Computed values

Compound	Space group	Case	Functional	Calculated energy band gap [eV]	experiment
BaMgAu	-	(101) film, ~12 Å thick, indexed on the ordered crystal's axes, outermost Au replaced by Ge	BEEF-vdW	0.00	-
WMoS$_{3}$Se	Cm	-	r²SCAN+D3(BJ)-ATM	0.96	-
CaLaZnIn	-	(110) film, ~8 Å thick, outermost Ca replaced by Eu	HSE06	0.00	-
V$_{4}$Rh$_{4}$Co	I4/mmm	(001) slab, t$_{film}$ = 3.6 Å	HSE06	0.00	-
MnTe2S6	C2/m	sheet, 2 layers	rVV10	0.19	-
ZnInF$_{6}$	R$\bar{3}$	(11$\bar{2}$0) slab, t$_{film}$ = 13.2 Å	r2SCAN	0.00	-
Mg$_{5}$Rh$_{4}$Ga$_{2}$	P$\bar{1}$	(001) slab, t$_{film}$ = 14.9 Å	HISS	0.00	-
LaCoGe$_{3}$	I4mm	(100) slab, t$_{film}$ = 4.3 Å	PBEsol	0.00	bulk LaCoGe3 (I4mm): band gap 0 eV (a metal, no gap)